First-principles data

Crystal & Symmetry & System & Method & Remark & Result & expt. \\
\hline
CdMg5 & No. 38 & - & HSEsol & doubtful & density of states within about 0.2 eV of the Fermi energy 0.283 states/eV per atom & - \\
RhPbNaH6 & No. 216 & - & RS-DDH & - & computed energy gap 2.88 eV & - \\
HfAc2N2S2 & No. 139 & - & DFT (PBEsol) & doubtful & ε(0) 108.3 & - \\
WRu8 & I4/mmm & +1.5% shear strain between [001] and [110] & DFT (r2SCAN) & - & ⟨d_NN⟩ 2.662 Å; shortest Ru nearest-neighbour distance 2.651 Å; longest Ru–X distance (X = first-shell neighbor) 2.734 Å & - \\
ordered Mo0.5W0.5Cr5 & No. 2 & - & DFT (PBEsol) & without LO-TO splitting & ω_max(Γ) 350 1/cm & - \\
ordered RbZn0.5Hg0.5F3 & No. 225 & - & rMS-RPBEl & - & effective mass of electrons 0.44 mₑ & - \\
2H delafossite copper(I) chromite & - & ↑↑↓↓ spin order & PBEsol+SOC & - & total magnetic moment per atom 0.00 μ_B/atom & - \\
LuSF & No. 129 & - & DFT (r2SCAN) & - & C33 192.2 GPa; C44 61.65 GPa; polycrystalline Poisson's ratio ν (Hill average) 0.273; longitudinal sound speed in the polycrystalline material 5.047 km/s; transverse elastic wave velocity in the polycrystal 2.820 km/s; Debye characteristic temperature from elastic data 376.4 K & - \\
ordered WIr3Si0.5Ge1.5 & No. 107 & - & DFT (PBEsol) & - & formation enthalpy -0.19 eV per atom & - \\
C10H4Br2N4S4 & P21/c & - & r²SCAN+D3(BJ) & - & average volume per atom 15.0 Å^3/atom & volume 15.41 Å³/atom (296 K, diffraction) \\
TaIr2 & Fd-3m & on the lattice of TaCo2 & DFT (r2SCAN) & - & polycrystalline Poisson's ratio ν (Hill average) 0.331; longitudinal sound speed in the polycrystalline material 6.851 km/s; transverse elastic wave velocity in the polycrystal 3.442 km/s; Debye characteristic temperature from elastic data 490.8 K & - \\
cubic perovskite lanthanum gallium oxide & - & - & DFT (PBEsol) & - & formation enthalpy -2.76 eV per atom & - \\
Be2KBO3F2 & No. 167 & - & DFT (PBEsol) & - & formation enthalpy -2.88 eV per atom & - \\
Al3ScC3 & No. 194 & - & DFT (r2SCAN) & - & softest optical mode frequency at q = 0 (negative if unstable) 64.80 1/cm & - \\
P4SO6 & No. 14 & - & DFT-LDA & - & effective mass of electrons 1.49 mₑ & - \\
In2SiSTe2 & No. 156 & - & PET-MAD-S 1.6 (machine-learned potential) & - & C44 21.30 GPa; polycrystalline Poisson's ratio ν (Hill average) 0.230; longitudinal sound speed in the polycrystalline material 3.283 km/s; transverse elastic wave velocity in the polycrystal 1.944 km/s; Debye characteristic temperature from elastic data 213.9 K & - \\
BaLi4Sb2 & R-3m & - & evGW0@r²SCAN & - & energy at which optical absorption first reaches 10 per micrometre 2.295 eV; reflectance R at λ = 589 nm 31.61 %; index of refraction at 589 nm 3.567; k at 589 nm 0.058; index of refraction at 193 nm 1.077; k at 193 nm 2.112 & - \\
Mn2WVTa4 & No. 123 & (001)-plane biaxial strain: +3% & DFT (PBEsol) & - & average volume per atom 15.5 Å^3/atom & - \\
AuSr2LiO4 & No. 123 & +2% biaxial (001) strain at constant perpendicular cell length & DFT (PBEsol) & - & computed E_g (direct) 1.273 eV & - \\
NaBaAgGeS4 & I-4 & - & DFT (PBEsol) & doubtful & effective mass of electrons 0.28 mₑ & - \\
HgCs2Se2 & No. 12 & - & evGW0@r²SCAN & - & computed energy gap 3.60 eV & HgCs2Se2 (Pbam): optical gap 3.0 eV (at an unstated temperature, by diffuse reflectance, on a powder) \\
CaB2Se4 & No. 66 & - & LAK & - & formation enthalpy -0.72 eV per atom & - \\
ZrAgAl & P-62m & on the lattice of ZrPtAl & DFT-LDA & - & computed energy gap 0.00 eV & - \\
C3S8 & No. 2 & under 2 GPa pressure & r²SCAN+D3(BJ) & - & cell length a 4.107 Å; b-axis length 8.951 Å; lattice parameter c 11.38 Å; mass density 2.400 g/cm3; ⟨d_NN⟩ 1.741 Å; shortest S nearest-neighbour distance 1.645 Å & C3S8 (P-1): a = 4.42, b = 9.136, c = 11.762 Å (X-ray diffraction, on the paper's own axes) \\
SnPb2ZnTe4 & No. 10 & - & DFT (r2SCAN) & - & mean distance between the zinc site and the 6 closest atoms 2.992 Å & - \\
Rb2HgSnSe4 & I-42m & - & DFT (r2SCAN) & - & average volume per atom 31.2 Å^3/atom & - \\
Ac2ZnO4 & No. 139 & (001)-plane biaxial strain: +1% & hybrid DFT (HSE06) & - & computed E_g (direct) 4.427 eV; E_strain 2.025 meV atom⁻¹; mean biaxial stress (tension positive) 2.308 GPa & - \\
TlAg2Se2 & No. 139 & - & AM05 & - & density of states within about 0.2 eV of the Fermi energy 0.693 states/eV per atom & - \\
TaTi5Sb2 & No. 115 & - & MACE-MPA-0 (machine-learned potential) & - & C44 40.29 GPa; polycrystalline Poisson's ratio ν (Hill average) 0.338; longitudinal sound speed in the polycrystalline material 5.271 km/s; transverse elastic wave velocity in the polycrystal 2.607 km/s; Debye characteristic temperature from elastic data 335.0 K & - \\
In2Ti2O7 & C2/m & - & DFT (PBEsol) & - & Debye characteristic temperature from elastic data 417.2 K & - \\
InGaB2As4 & Cm & - & DFT (PBEsol) & - & average volume per atom 18.8 Å^3/atom & - \\
Cu2InRh & No. 25 & - & DFT (PBEsol) & - & softest optical mode frequency at q = 0 (negative if unstable) 75.61 1/cm & - \\